DFT results

- Mg2ZnO3 (P-3m1), +2% biaxial strain in the (0001) plane: GGA-PBEsol relative change in the (0001) interplanar spacing -1.554 %
- TaNbMo4P6 (Cm): r²SCAN (remark: doubtful: the average over energy may be far from the value at the Fermi level itself, and can even change the other way) average DOS within approximately ±0.4 eV of the Fermi level 0.426 states/eV per atom
- AuPbO2 (P63/mmc), +1.6% uniaxial strain along [0001]: GGA-PBE average lateral strain -0.857 %
- ZrTiSi2 (Pmmm), at 4 GPa: DFT-LDA calculated electronic band gap 0.0 eV
- WSSe, two-dimensional (2D) nanosheet: HSE calculated electronic band gap 2.4 eV
- 4H-zinc(II) sulfide, input structure: variant 2 in space group P63mc: HSE06@PBE calculated electronic band gap 3.5 eV; vs measured: band gap = 3.85 eV (4H)
- Zn2SSe (P3m1), under uniaxial strain of +1.5% in the [11-20] direction: Stillinger-Weber (force field) total energy per atom referenced to zero strain 1.229 meV atom⁻¹, uniaxial stress (+ tensile, − compressive) 1.245 GPa
- IrRhPt6 (P-6m2): rev-vdW-DF2 average DOS within approximately ±0.2 eV of the Fermi level 1.854 states/eV per atom
- MnPS3 (C2/m): rVV10 (remark: not the ground state) lattice parameter along the a axis 6.101 Å, unit cell dimension b 10.56 Å, c 6.771 Å, density 2.904 g/cm³, average distance from each atom to its closest neighbor 2.172 Å, β (conventional cell) 107.4 deg; vs measured: a = 6.078, b = 10.533, c = 6.789 Å (monoclinic layered, single crystal, single-crystal XRD, on the paper's own axes)
- CsRbHfI6 (F-43m): GGA-PBEsol Poisson's ratio (Voigt–Reuss–Hill average) 0.277, longitudinal acoustic velocity (polycrystalline average) 1.938 km s⁻¹, polycrystalline transverse sound velocity 1.076 km s⁻¹, θD from the mean sound velocity 102.7 K
- TiW2NbSi4 (Pmm2), under uniaxial strain of -1% in the [010] direction: r²SCAN V/N 15 Å³/atom
- Cu2Al2SbPCl2 (C2), biaxial ε∥ = -0.8%, (100) plane: GGA-PBE lattice parameter along the a axis 12.49 Å, unit cell dimension b 5.719 Å, c 6.430 Å, density 3.261 g/cm³, average distance from each atom to its closest neighbor 2.286 Å, shortest center-to-vertex distance in the Cu coordination polyhedron 2.183 Å
- TaWCrC (P-3m1): DFT-LDA E_form 0.1 eV/atom
- CuGeO2 (P4/nmm), at 2.5 GPa: r²SCAN average DOS within approximately ±0.2 eV of the Fermi level 0.276 states/eV per atom
- NbWAl6 (Cmmm): r²SCAN average DOS within approximately ±0.2 eV of the Fermi level 0.351 states/eV per atom, polycrystalline shear modulus in the Voigt-Reuss-Hill approximation 103.1 GPa, isotropic Young's modulus in the Voigt–Reuss–Hill (VRH) scheme 251.2 GPa, Poisson's ratio (Voigt–Reuss–Hill average) 0.218, longitudinal acoustic velocity (polycrystalline average) 6.921 km s⁻¹, polycrystalline transverse sound velocity 4.155 km s⁻¹
- wurtzite GaSb (P63mc), at 0.5 GPa: GGA-PBE (remark: without LO-TO splitting) maximum zone-center phonon frequency (no LO-TO splitting) 216 cm^-1; vs measured: GaSb (F-43m): highest zone-centre phonon = 226 cm⁻¹ (by Raman scattering, on a bulk sample)